With B3LYP, we obtain for LaGe$_{2}$TaO$_{8}$ in I$\bar{4}$m2, No. 119 (on the lattice of LaSi2TaO8) a theoretical minimum vertical band gap of 5.535 eV. Calculations on MoO$_{3}$-II in P2$_{1}$/m, No. 11 (+1% uniaxial strain along [010], other dimensions held) with rev-vdW-DF2 yield a theoretical minimum vertical band gap of 2.594 eV. In experiments on MoO3 (orthorhombic alpha-MoO3, Pnma), the smallest direct gap is 3.2 eV (nanostructure, diffuse reflectance spectroscopy). Calculations on Sc3Y2GaN6 in R3 with GW (G0W0@PBE) yield a theoretical minimum vertical band gap of 3.148 eV. Calculations on Bi4Se3Te3 in Pm with DFT-PBE yield a theoretical minimum vertical band gap of 0.757 eV. Calculations on Ba$_{2}$OBr$_{2}$ in Ibam, No. 72 with DFT (LDA) yield a theoretical minimum vertical band gap of 3.066 eV. Calculations on AlTlH$_{4}$ in I4/mcm, No. 140 (+3% biaxial strain in the (001) plane) with DFT-PBE yield a theoretical minimum vertical band gap of 0.247 eV. Calculations on 2H-YCuO2 in P63/mmc with vdW-DF yield a theoretical minimum vertical band gap of 2.609 eV. Calculations on MgS in P6$_{3}$mc, No. 186 (-2% biaxial strain in the (0001) plane) with B3LYP yield a theoretical minimum vertical band gap of 5.072 eV. Calculations on trigonal Ge$_{2}$Sb$_{2}$Te$_{5}$ (+2% uniaxial strain along [11-20]) with GW (G0W0@PBE) yield a theoretical minimum vertical band gap of 0.322 eV. Measurements on unstrained Ge2Sb2Te5 (hexagonal, P-3m1) find an optical gap of 0.5 eV. Calculations on SnO$_{2}$ in I4/m, No. 87 (-1.6% uniaxial strain along [001]) with DFT-PBE yield a theoretical minimum vertical band gap of 1.970 eV. As measured, unstrained SnO2 (P42/mnm) has a band gap of 3.6 eV (300 K, optical). With DFT-PBE, we obtain for SnHfGeSiO$_{8}$ in P$\bar{1}$, No. 2 a theoretical minimum vertical band gap of 2.263 eV. Calculations on Sb$_{2}$Se$_{3}$ in Pnma, No. 62 (+1.5% biaxial strain in the (100) plane) with HSE06@PBE yield a theoretical minimum vertical band gap of 1.277 eV. Experimentally, unstrained Sb2Se3 (orthorhombic, Pnma) has a smallest direct gap of 1.17 eV (298 K).